First-principles data

PbZrO4 (space group I41/a) was studied in DFT-r2SCAN, where its lowest mode Grüneisen parameter among Γ-point phonons above 50 cm⁻¹ equals -0.05, its Grüneisen parameter γ of the highest Γ-point mode equals 1.07, its pressure coefficient dν/dP of the highest optical mode at Γ equals 4.18 cm⁻¹ per GPa, its frequency of the highest optical mode at q = 0 neglecting LO–TO splitting equals 659 cm⁻¹, its dω/dP of the highest-frequency Raman mode equals 4.18 cm⁻¹ per GPa and its bulk modulus B under hydrostatic conditions equals 169 GPa.
Tl2ThTe3 (space group C2/m) was studied in Boltzmann equation in r2SCAN+rVV10, where its coherence fraction κ_C/(κ_P + κ_C) at 300 K from r2SCAN BTE calculations equals 13.86 %, its max/min LTC anisotropy at 300 K (DFT-r2SCAN + BTE) equals 1.37, its worst-direction phonon thermal conductivity k_ph at 300 K (Boltzmann transport, r2SCAN) equals 0.64 W/mK, its ⟨Γ/ω⟩ (phonon BTE, r2SCAN, 300 K) equals 3.99 % and its mean κ_lat at T = 300 K obtained by solving the phonon Boltzmann equation with r2SCAN force constants equals 0.75 W/mK.
Ruddlesden-Popper barium orthostannate (space group I4/mmm, No. 139) was studied in r2SCAN0, of the electrons alone, at long wavelengths, where its birefringence Δn equals 0.021 and its index of refraction equals 1.905.
Within DFT-r2SCAN, Li2Mn3O7 (space group P-1) (remark: without scattering by spins) is found to have a κ_L along a at 300 K (BTE, r2SCAN) of 9.54 W/mK, a κ_lat,b (300 K, BTE, r2SCAN) of 10.89 W/mK, a c-axis phonon thermal conductivity κ_ph at T = 300 K (Boltzmann transport equation, r²SCAN meta-GGA) of 19.91 W/mK, a directionally averaged lattice thermal conductivity κ_l at 300 K for a monoisotopic composition (Peierls–Boltzmann equation, r2SCAN) of 15.15 W/mK and a r2SCAN Boltzmann-transport lattice thermal conductivity κ_l along the best-conducting direction at 300 K of 21.54 W/mK.
Within r2SCAN+rVV10, Sr3InRhO6 (space group R-3c) is found to have a rigidity modulus of 67 GPa and a Young's modulus of 171 GPa.
Fe4Ni3(-211) surface (space group P-1, No. 2) was studied in DFT-r2SCAN, where its specific surface energy equals 2.29 J m⁻².
Within DFT-r2SCAN, Y2MgGa2 (space group P4/mbm, No. 127) is found to have a mass density of 4.86 g cm⁻³, an E_compound − E_competing phases of 18 meV atom⁻¹, a cohesive energy of 3.76 eV atom⁻¹ and a density of states at the Fermi level of 0.58 per eV per atom.
Cu2HfGa (space group P6_3/mmc, No. 194) was studied in DFT-r2SCAN, where its transport spin polarisation P_t (negative for minority spin) equals 0.00 %, its minimum plasma frequency over all directions equals 3.76 eV, its highest Drude plasma frequency along any direction equals 4.11 eV, its ρλ product equals 16.0 10⁻¹⁶ Ω m², its product of bulk resistivity and mean free path along the most favourable axis equals 14.6 10⁻¹⁶ Ω m² and its resistivity × electron MFP, worst axis equals 16.9 10⁻¹⁶ Ω m².
Within DFT-r2SCAN, LuCd4O(BO3)3(111) surface (space group Cm, No. 8) is found to have a specific surface energy of 0.85 J m⁻².
CuSbS3 (space group R-3, No. 148) was studied in r2SCAN+rVV10 with independent particles and HSE06's gap, where its polarization-dependent absorption edge shift equals 0.66 eV, its IPA optical dielectric constant equals 10.64 and its abs. coeff. (589 nm) equals 15.27 per μm.
Within r2SCAN+rVV10 with the gap of HSE06, with independent particles, LiTlSe (space group P4/nmm) is found to have a largest principal refractive index at 1550 nm of 2.94.
Within DFT-r2SCAN, the (12-32) surface of InAsO3 (space group R3m) is found to have a specific surface energy of 0.84 J m⁻².
Within strained cells' levels (r2SCAN, without spin-orbit coupling), potassium uranate (K2UO4) (space group I4/mmm, No. 139) is found to have a CBM deformation potential E_def of 1.0 eV.
MnAl3 (space group I4/mmm) was studied in revTPSS, where its magnetic moment equals 0.45 μB/atom.
AcHf2N3 (space group P-3m1) was studied in DFT-r2SCAN, where its mass density equals 12.37 g cm⁻³, its E_compound − E_competing phases equals 27 meV atom⁻¹, its cohesive energy equals 6.79 eV atom⁻¹ and its density of states at the Fermi level equals 0.21 per eV per atom.
Within DFT-HSE06, defect chalcopyrite HgAl2S4 is found to have a calculated lowest direct bandgap of 3.29 eV.
CuAu2AsO4 (space group P1, No. 1) (temperature: 300) was studied in PET-OMAD, anharmonic (SCPH), on a structure that the potential relaxed and DFT didn't, where its degree of anharmonicity σ at 300 K from SCPH with a machine-learning interatomic potential, neglecting zero-point vibrations equals 0.29.
Within DFT-r2SCAN, Sr5Ge3 (space group I4/mcm, No. 140) is found to have a magnetic moment of 0.00 μB/atom.
HoCoGe3 (space group Cmmm, No. 65) was studied in isotropic Eliashberg theory in r2SCAN, where its T_c (isotropic Migdal–Eliashberg) equals 2.8 K.
Within rev-vdW-DF2, ZrSBr (space group Pmmn) is found to have a magnetic moment of 0.00 μB/atom.
Within DFT-r2SCAN, Nb3GaC (space group Cmcm, No. 63) is found to have a mass density of 8.04 g cm⁻³, an E_compound − E_competing phases of -26 meV atom⁻¹, a cohesive energy of 6.52 eV atom⁻¹ and a density of states at the Fermi level of 0.45 per eV per atom.
Within DFT-r2SCAN, SrCaFeO3Cl (space group P4/nmm, No. 129) is found to have a mass density of 4.25 g cm⁻³ and a cohesive energy of 5.24 eV atom⁻¹.
Within DFT-r2SCAN, AcMn2O6 (space group P-31m, No. 162) is found to have a formation enthalpy of -2.43 eV atom⁻¹.
Within Boltzmann equation in r2SCAN+rVV10, wurtz-kesterite Li2ZnSnS4 is found to have a coherence fraction κ_C/(κ_P + κ_C) at 300 K from r2SCAN BTE calculations of 1.60 %, a max/min LTC anisotropy at 300 K (DFT-r2SCAN + BTE) of 1.27, a worst-direction phonon thermal conductivity k_ph at 300 K (Boltzmann transport, r2SCAN) of 6.75 W/mK, a ⟨Γ/ω⟩ (phonon BTE, r2SCAN, 300 K) of 1.16 % and a mean κ_lat at T = 300 K obtained by solving the phonon Boltzmann equation with r2SCAN force constants of 7.60 W/mK.
Mg4TeSe3 (space group R3m, No. 160) was studied in Boltzmann equation in r2SCAN+rVV10, where its coherence fraction κ_C/(κ_P + κ_C) at 300 K from r2SCAN BTE calculations equals 1.00 %, its max/min LTC anisotropy at 300 K (DFT-r2SCAN + BTE) equals 1.63, its worst-direction phonon thermal conductivity k_ph at 300 K (Boltzmann transport, r2SCAN) equals 8.36 W/mK, its ⟨Γ/ω⟩ (phonon BTE, r2SCAN, 300 K) equals 0.80 % and its average lattice thermal conductivity at 300 K (r2SCAN+rVV10) equals 11.8 W/mK.
chalcopyrite MgSnAs2 (space group I-42d) was studied in HSEsol, where its formation enthalpy equals -0.38 eV atom⁻¹.
Hf2TiN (space group Immm, No. 71) was studied in DFT-r2SCAN, where its V/N equals 16.2 Å3/atom.
Within r2SCAN+rVV10, MgCdZn2Te4 (space group I-4, No. 82) is found to have a mass density of 5.22 g cm⁻³, an E_compound − E_competing phases of 10 meV atom⁻¹ and a cohesive energy of 2.71 eV atom⁻¹.
Within DFT-r2SCAN, CuCdAlS3 (space group Cm, No. 8) is found to have a bulk modulus B_0 of 76 GPa.
Within DFT-HSE06, NaMnF4 (space group P2_1/c, No. 14) (remark: the magnetic order is undecided) is found to have a largest site-resolved magnetic moment of 3.26 Bohr magnetons, a magnetization of 0.59 T and a ferromagnetic stabilization energy relative to the lowest competing magnetic order of 0.0 meV per magnetic atom. Measurements on it find an ordered moment of 3.5 μB (for Mn, 4 K, neutron powder diffraction).
Sc5SiS4(001) surface (space group I4/m, No. 87) was studied in DFT-r2SCAN, where its workfunction equals 3.06 eV.
Within MPB, on r2SCAN with the gap of HSE06, alumotantite (aluminum tantalate) is found to have a lower wavelength bound of a waveguide's anomalous-dispersion regime of 616 nm.